First-principles data

At the PBE+D3(BJ) level, CdTeMoO6 (P-421m) (-1.2% biaxial strain in the (001) plane) shows a volume of 13.9 Å³/atom. As measured, unstrained CdTeMoO6 (P-421m) has a volume of 14.05 Å³/atom (diffraction).

According to DFT (PBEsol), orthorhombic NiGe (-2.4% biaxial strain in the (100) plane) has a volume of 12.9 Å³/atom. When unstrained NiGe (Pnma) is measured, the volume is 13.40 Å³/atom (diffraction).

At the DFT (PBEsol) level, monoclinic Mg2CdZn5O8 (Cm, monoclinic) (+0.5% biaxial strain in the (001) plane) shows a volume of 12.4 Å³/atom.

According to DFT (PBEsol), In2GaAl2P5 (R3m) (-1% biaxial strain in the (10-10) plane) has a volume of 22.0 Å³/atom.

According to PET-OMat-S (machine-learned potential), cubic PrYAl4 (F-43m, cubic) has a volume of 21.2 Å³/atom.

At the DFT (PBE) level, trigonal NiPt (P3m1, trigonal) (spins alternating (11-20) planes) shows a volume of 13.6 Å³/atom.

At the SevenNet-0 (machine-learned potential) level, monoclinic Cd2CuGeO4 (Cm, monoclinic) shows a volume of 14.3 Å³/atom.

According to MACE-MPA-0 (machine-learned potential), trigonal InAlN2 (P3m1, trigonal) has a volume of 13.2 Å³/atom.

At the DFT (PBEsol) level, NbP (I41md) (-1% uniaxial strain along [110]) shows a volume of 15.5 Å³/atom.

According to DFT (PBEsol), cubic AlB3As4 (P-43m, cubic) has a volume of 15.9 Å³/atom.

According to PET-OMat-S (machine-learned potential), monoclinic FeTaO2Te2 (P2/m, monoclinic) has a volume of 18.8 Å³/atom.

At the DFT (PBEsol) level, Ge7Si (Pmm2) (+3% biaxial strain in the (100) plane) shows a volume of 23.6 Å³/atom.

According to PET-OMat-S (machine-learned potential), trigonal Ga5AlP4As2 (P3m1, trigonal) (+1.6% uniaxial strain along [11-20]) has a volume of 22.4 Å³/atom.

At the PBE+D3(BJ) level, trigonal PbCdI4 (P3m1, trigonal) (+3.6% biaxial strain in the (0001) plane) shows a volume of 40.0 Å³/atom.

At the PBE+D3(BJ) level, tetragonal HgPbF6 (P4/mmm, tetragonal) shows a volume of 21.5 Å³/atom.

At the DFT (r2SCAN) level, 4H-SiC (P63mc) (started as P63mc (form 1)) shows a volume of 10.3 Å³/atom. As measured, SiC (R3m) has a volume of 10.33 Å³/atom (diffraction).